DFT results

1. orthorhombic NbZrSi4 [F222], 2.5 GPa: r²SCAN+rVV10 density of states within about 0.2 eV of the Fermi energy 0.208 states/eV per atom
2. TaVS5 [Pmm2]: optB88-vdW density of states within about 0.2 eV of the Fermi energy 0.282 states/eV per atom
3. orthorhombic AgAl [Pmmn]: PBE density of states within about 0.2 eV of the Fermi energy 0.240 states/eV per atom, avg. Fermi velocity vF 9.319 10⁵ m/s
4. trigonal Ge2SbGaTe5 [P3m1], biaxially strained by -0.75% in the (0001) plane: rev-vdW-DF2 density of states within about 0.2 eV of the Fermi energy 0.324 states/eV per atom
5. monoclinic TiPdNi2Si4 [Pm], biaxially strained by -1% in the (001) plane: LDA density of states within about 0.2 eV of the Fermi energy 0.564 states/eV per atom, E_strain 1.386 meV atom⁻¹, average in-plane stress (σxx + σyy)/2 (tensile > 0) -1.639 GPa
6. tetragonal Mn2As (dimanganese arsenide) [P4/nmm]: LDA density of states within about 0.2 eV of the Fermi energy 0.899 states/eV per atom, spin polarisation of the electronic states near the Fermi level -12.48 %, maximum local spin moment 2.725 μB; vs lab value: ordered moment = 3.5 μB (for Mn, neutron powder diffraction)
7. rhombohedral BeCdSeTe [R3m]: LDA density of states within about 0.2 eV of the Fermi energy 0.293 states/eV per atom, avg. Fermi velocity vF 5.596 10⁵ m/s
8. hexagonal Ta2NbP3 [P-62m]: rSCAN density of states within about 0.2 eV of the Fermi energy 0.337 states/eV per atom
9. tetragonal CeFeSi [P4/nmm]: r²SCAN+rVV10 (remark: doubtful) density of states within about 0.2 eV of the Fermi energy 0.982 states/eV per atom, spin polarisation of the electronic states near the Fermi level 48.12 %
10. tetragonal BiGaO2Te [I4mm]: r2SCAN density of states within about 0.2 eV of the Fermi energy 0.186 states/eV per atom
11. rhombohedral Li4Mg2PbSn [R-3m], uniaxially strained by +1.5% along [0001]: r2SCAN density of states within about 0.2 eV of the Fermi energy 0.206 states/eV per atom, E_strain 1.240 meV atom⁻¹, σ (uniaxial, tension positive) 1.412 GPa
12. hexagonal PbZnBiCl [P-6m2], biaxially strained by -1% in the (0001) plane: rev-vdW-DF2 density of states within about 0.2 eV of the Fermi energy 0.279 states/eV per atom, average in-plane stress (σxx + σyy)/2 (tensile > 0) -0.973 GPa